Simulation summary

compound	symmetry	system	method	remark	magnetization M [μB/atom]	lab value
intermetallic MnFe2Pd2Ni7	Pmm2, No. 25	-0.8% uniaxial deformation along [010]	TPSS	-	1.24	-
intermetallic TbYNi4	F-43m, No. 216	-	PBEsol	-	1.00	-
barium manganese chromium oxide (Ba2MnCrO6)	P4/mmm, No. 123	-	LDA+U	not the ground state	0.50	-
cobalt manganese vanadium oxide (Co2Mn5VO12)	C2/m, No. 12	-	r2SCAN	-	1.30	-
YNi5	P6/mmm	-	r2SCAN	-	0.29	-
GaFeO3	R32	+1.2% biaxial strain in the (11-20) plane	PBE	not the ground state	1.00	unstrained GaFeO3 (orthorhombic Pc2_1n, Pna21): saturation moment per atom 0.09 μB (ceramic, 5 K, vibrating sample magnetometry)
intermetallic LaMnAu2	P4/mmm, No. 123	(001) biaxial strain, ε = -1%	revPBE	-	1.04	-
magnesium iron oxide (MgFeO3)	R-3, No. 148	+2% uniaxial deformation along [0001]	LDA	-	0.40	-